DFT results

SiGe2N4 [Pm] was studied in HSE06@PBE, where its computed direct band gap equals 4.224 eV. Within r²SCAN+D3(BJ), NaCdSb [Pnma] ((100) biaxial strain, ε = -2.4%) is found to have an E_strain of 9.524 meV/atom and an average in-plane normal stress (+ tensile, − compressive) of -2.538 GPa. HfVTi2O8 [Cmmm] (+0.8% uniaxial strain parallel to [100]) was studied in GGA-PBEsol, where its V/N equals 10.7 Å^3/atom. Ag4CrFe3O8 [C2/m] was studied in PBE+U, where its total magnetic moment per atom equals 0.12 μB per atom. Within PET-OMAD-S (machine-learned potential), Mo6TiPt [Pm-3] is found to have a lowest optical phonon frequency at Γ (imaginary shown as negative) of 102.0 1/cm. nevskite (bismuth monoselenide) ((0001) biaxial strain, ε = -0.8%) was studied in PW91, where its computed electronic band gap equals 0.00 eV. A nanosheet of CrMoO6 was studied in GGA-PBE (remark: doubtful), where its mean NN distance equals 1.708 Å, its vertical distance between the top and bottom atoms equals 5.485 Å, its unit-cell edge length a equals 3.646 Å, its b lattice parameter equals 5.061 Å and its mean distance d_avg of the 5 nearest atoms from the Cr site equals 1.802 Å. Within PET-MAD-S 1.6+D3(BJ) (machine-learned potential), B1 zinc monoxide ((001) biaxial strain, ε = -1%) is found to have a lowest optical phonon frequency at Γ (imaginary shown as negative) of 230.6 1/cm. rock-salt sodium fluoride (ε_biax = +2% in the (111) plane, all other strains zero) was studied in GW (G0W0 from PBE), where its computed direct band gap equals 10.16 eV. When unstrained NaF (Fm-3m) is measured, the optical gap is 10.71 eV. cobaltous oxide [P42/mmc] was studied in HSE, where its total magnetic moment per atom equals 0.21 μB per atom. Within LDA, fluorite-type tin(IV) oxide is found to have a lowest optical phonon frequency at Γ (imaginary shown as negative) of 324.1 1/cm. Within LDA, TiGe3O8 [Immm] is found to have a harmonic mean of the directional hole effective masses of 1.415 mₑ. Within SCAN, Mo2Zr2TiN5 [R-3m] is found to have a V/N of 10.7 Å^3/atom. PdPtGeSi [Pm] ((100) biaxial strain, ε = -3%) was studied in PET-MAD-S 1.6 (machine-learned potential), where its V/N equals 15.2 Å^3/atom. OsFe2Si2P10 [P-1] was studied in GGA-PBE, where its unit-cell edge length a equals 4.812 Å, its b lattice parameter equals 6.979 Å and its cell length c equals 7.266 Å. gallium monophosphide [R-3m] ((0001) biaxial strain, ε = +1.5%) was studied in GGA-PBEsol (remark: without LO-TO splitting), where its highest optical phonon frequency at Γ equals 453 1/cm. Experiment gives unstrained GaP (zinc blende, F-43m) a highest zone-centre phonon of 367 cm⁻¹ (Raman spectroscopy).